Calculated properties

## TlCu2Te2 in I4/mmm
r²SCAN+rVV10 results
cell volume per atom: 24.3 Å³ per atom

## BiIn3Se2 in I4/mmm
r²SCAN+rVV10 results
cell volume per atom: 26.8 Å³ per atom

## Zn2Sb2O7 in C2/c
r2SCAN results
cell volume per atom: 14.2 Å³ per atom

## Hf2ZrC3 in P-3m1
r2SCAN results
cell volume per atom: 12.7 Å³ per atom

## Cu23CrO24 in P-1
r²SCAN+U results
cell volume per atom: 10.8 Å³ per atom

## Li3LaPt2 in P6/mmm
r2SCAN results
cell volume per atom: 18.1 Å³ per atom

## scandia in R-3
r2SCAN results
cell volume per atom: 11.9 Å³ per atom
lab value: Sc2O3 (Ia-3): volume 11.89 Å³/atom (296 K, diffraction)

## Zr3CP in Cmcm
r2SCAN results
cell volume per atom: 16.7 Å³ per atom

## Ba2SrTeO6 in R-3
r2SCAN results
cell volume per atom: 15.9 Å³ per atom

## Ag2ZnIn2S5 in Cm
r2SCAN results
cell volume per atom: 23.5 Å³ per atom

## Ho2V2O7 in Fd-3m
r²SCAN+rVV10 results
cell volume per atom: 11.2 Å³ per atom

## LaScGe in I4/mmm
r2SCAN results
cell volume per atom: 26.1 Å³ per atom